Calculated properties

compound, space group, case, functional, remark, calculated band gap [eV], observed
manganese germanium nitride (MnGeN2), "P3m1, #156", -, HSEsol, not the ground state, 0.0, "MnGeN2 (Pna21): band gap = 2.5 eV (powder, diffuse reflectance)"
Ba-Hf-Al compound BaHfAl4, "F-43m, #216", +2% equibiaxial strain in (111), DFT (LDA), -, 0.0, -